Simulation summary

When tetragonal ordered Hg0.5Cd0.5At2 in P-4m2, tetragonal is calculated with HSE06 hybrid DFT, the calculated energy band gap is 1.48 eV.
When orthorhombic Cu2 Te2 Y7 in Imm2, orthorhombic is calculated with r2SCAN meta-GGA, the formation enthalpy is -0.67 eV/atom.
When C11H6ClO3P in P-1 is calculated with r²SCAN+rVV10, the effective mass mn* for electrons 2° away from [1−10] is 4.1 m0, the electron mass 8° off the ab-plane normal is 8.1 m0 and the effective mass mn* for electrons 15° away from [110] is 37 m0.
When triclinic Mn2 O5 P1 in P-1, triclinic is calculated with r²SCAN+U, the hole eff. mass (12° from [1−10]) is 2.1 m0, the hole eff. mass (25° from [111]) is 4.4 m0 and the hole eff. mass (15° from [10−1]) is 18 m0.
We ran r²SCAN+U on monoclinic Br6 K2 Pu1 Sr1 in P2_1/c, monoclinic and found that its Pu atomic magnetic moment μ(Pu) is 5.60 μ_B.
We ran r2SCAN meta-GGA on orthorhombic Mo2 Si6 Ta1 in C222, orthorhombic (remark: metallic, and in good metals electrons carry most of the heat) and found that its electron thermal conductivity ke at 300 K (WF law) is 15 W/(m K), its Pugh's ductility index (B/G) is 1.28, its longitudinal wave velocity is 7.69 km s⁻¹, its transverse acoustic velocity is 4.76 km s⁻¹, its Debye velocity is 5.25 km s⁻¹, its θD is 653 K and its κL,min is 1.7 W/(m K).
We ran r2SCAN meta-GGA on tetragonal Cu1 Tc4 Ti5 in P4/mmm, tetragonal and found that its formation enthalpy is -0.48 eV/atom.
We ran r²SCAN+rVV10 on cubic Br6 I2 Mg1 Tl6 in Fm-3m, cubic and found that its shortest Mg–Br distance is 2.74 Å and its shortest Tl–I distance is 3.33 Å.
We ran r²SCAN+U on monoclinic Ga1 Np3 O12 Rb2 in C2/m, monoclinic and found that its net magnetization is 0.00 Bohr magnetons per atom.
We ran HSE06 hybrid DFT on La2Ni2O5 in P42/m and found that its calculated minimum direct band gap is 3.32 eV and its calculated band gap in the presence of spin-orbit coupling is 3.31 eV.
When CeFe2Si2 in I4/mmm is calculated with r2SCAN meta-GGA, the volume-normalized absorption cross section of a small nanosphere in water (400–700 nm) is 17 μm²/μm³ and the volume-normalized absorption cross section of a small nanosphere in water (700–1350 nm) is 5.4 μm²/μm³.
Experiment gives N3 Ta1 Zn2 (alloy, P63mc) a band gap of 2.4 eV (film, UV-Vis absorption). When orthorhombic N3 Ta1 Zn2 in Cmc2_1, orthorhombic is calculated with HSE06 hybrid DFT, the calculated minimum direct band gap is 3.57 eV, the calculated band gap in the presence of spin-orbit coupling is 3.48 eV and the calculated min. direct gap (incl. SOC) is 3.55 eV.
When Cs2Th2SnTe6 in C2/m is calculated with r²SCAN+rVV10, the centroid of the occupied Sn 5s PDOS (E_VBM = 0) is -5.19 eV, the Sn 5p orbital occupancy per atom is 1.8, the Te 5s orbital occupancy per atom is 1.7, the centroid of the occupied Te 5s PDOS (E_VBM = 0) is -10.18 eV, the Te 5p orbital occupancy per atom is 4.6 and the centroid of the occupied Te 5p PDOS (E_VBM = 0) is -1.63 eV.
When trigonal Ag2 Ca3 Ge1 in P-3m1, trigonal is calculated with r2SCAN meta-GGA, the Im ε_inter at ħω = 3 eV is 8.0 and the Im ε_inter at ħω = 5 eV is 4.2.
When rhombohedral As1 Au1 I6 K2 in R3, rhombohedral is calculated with r²SCAN+rVV10, the shortest Au–I distance is 2.69 Å, the shortest As–I distance is 2.74 Å and the shortest K–I distance is 3.47 Å.
When monoclinic C6H5Cl2N in P2_1/c, monoclinic is calculated with r²SCAN+rVV10, the N-site Vzz is -8.60 ×10²¹ V/m², the ηQ(N) is 0.27, the magnitude of CQ(N) is 4.25 MHz and the highest ν_NQR(N) is 3.47 MHz.